Simulation summary

- Ba2TbNbO6 (I4/m): HSEsol (remark: 4f levels left out) calculated direct band gap 4.67 eV
- ErSi (Cmcm): PET-OMat (a learned potential that was trained on PBE), at its own relaxed structure and not DFT's volume 21.0 Å³/atom; vs expt.: volume = 20.49 Å³/atom (diffraction)
- cubic Laves phase ScIr2: r²SCAN+rVV10 a-axis lattice constant 7.338 Å; vs expt.: a = 7.348 Å (C15)
- rock-salt PbS, using the r2SCAN-rVV10 relaxed structure: r²SCAN with spin-orbit coupling calculated electronic band gap 0.13 eV; vs expt.: band gap = 0.41 eV (direct)
- Ni3S2 (R32): PBE0 formation energy from the elements -0.37 eV per atom; vs expt.: formation enthalpy = -216.3 kJ/mol (hexagonal, 298 K)
- Pd2In3 (P-3m1): PBEsol a-axis lattice constant 4.522 Å, unit cell dimension c 5.531 Å; vs expt.: a = 4.52, c = 5.49 Å (D5_13)
- c-In2O3: r²SCAN+D4 formation energy from the elements -1.90 eV per atom; vs expt.: formation enthalpy = -1.919 eV/atom (298 K, Kubaschewski thermochemical tables)
- LiI (Fm-3m): PBE calculated direct band gap 4.26 eV; vs expt.: band gap = 6.1 eV (rock salt, mostly low-temperature values)
- Cr5B3 (I4/mcm): r2SCAN volume 9.0 Å³/atom; vs expt.: volume = 9.91 Å³/atom (diffraction)
- yellow-phase CsSnI3 (Pnma): r2SCAN formation energy from the elements -1.07 eV per atom
- InSb2S4Cl (C2/m): revPBE+D3 calculated direct band gap 1.53 eV; vs expt.: band gap = 1.8 eV (UV-vis diffuse reflectance)
- α-VIr (Cmmm): r2SCAN a-axis lattice constant 5.745 Å, unit cell dimension b 6.733 Å, unit cell dimension c 2.812 Å; vs expt.: a = 5.791, b = 6.756, c = 2.796 Å (diffraction, on the paper's own axes)